CaLa$_{2}$Pd, (100)-cut slab, ~11 Å thick, indexed on the ordered crystal's axes, outermost Ca replaced by Ba | GGA-PBEsol | work function Φ: 2.5 eV
TiTa2Si2 (P4/mbm), (100) surface, 13.2 Å film | BEEF-vdW | electronic DOS in a window of about ±0.2 eV centered on the Fermi energy: 0.623 states/eV per atom
Rh$_{4}$Cu$_{5}$ (I4/mmm, No. 139), neutral N interstitial, 27-atom supercell | AM05 | electronic DOS in a window of about ±0.4 eV centered on the Fermi energy: 0.990 states/eV per atom
CaTi2O4-type magnesium chromite, neutral O vacancy defect (next to 4 Cr), 42-atom supercell | r²SCAN (remark: not the ground state) | calculated width of the largest electronic gap close to E$_{F}$: 0.993 eV | calculated energy gap between occupied and unoccupied states: 0.993 eV [experiment: MgCr2O4 (Fd-3m): band gap = 3.1 eV (nanostructure)]
(100) Zr$_{2}$PtGe$_{2}$ surface (P4/mbm, No. 127), d$_{slab}$ = 9.8 Å | GGA-PBEsol | surface energy σ: 1.8 J m-2
ordered Cd$_{0.25}$Zn$_{0.75}$S$_{0.5}$Se$_{0.5}$ (P$\bar{4}$m2, No. 115), neutral Zn vacancy defect (next to 4 Se), 32-atom supercell, elemental reference states | AM05 (remark: doubtful: it includes the strain energy of another functional's geometry) | E$_{form}$: 3.4 eV
Mg2PbSnSe4 (Pmm2) | HSE06 | calculated width of the largest electronic gap close to E$_{F}$: 1.157 eV | calculated energy gap between occupied and unoccupied states: 1.157 eV
Mn4FeAl5 (P4/mmm) | GGA-PBEsol | unit-cell parameter a: 2.783 angstrom | lattice constant c: 16.05 angstrom
Co$_{4}$Ni$_{2}$Al$_{9}$ (R3, No. 146) | rMS-RPBEl | electronic DOS in a window of about ±0.4 eV centered on the Fermi energy: 0.616 states/eV per atom
ordered Zr$_{0.75}$Ti$_{1.25}$Si (Pm, No. 6) | GGA-PBEsol | formation energy from the elements: -0.7 eV atom⁻¹
ordered Mg$_{0.25}$Zn$_{0.75}$Cu (P4/mmm, No. 123), neutral Zn vacancy defect (site 2 of 3), 32-atom supercell | r²SCAN | displacement d$_{max}$ of the most displaced host atom: 0.093 angstrom
Pd3V2S8 (P-3m1), sheet, 1 layer | rVV10 | ionization potential: 6.9 eV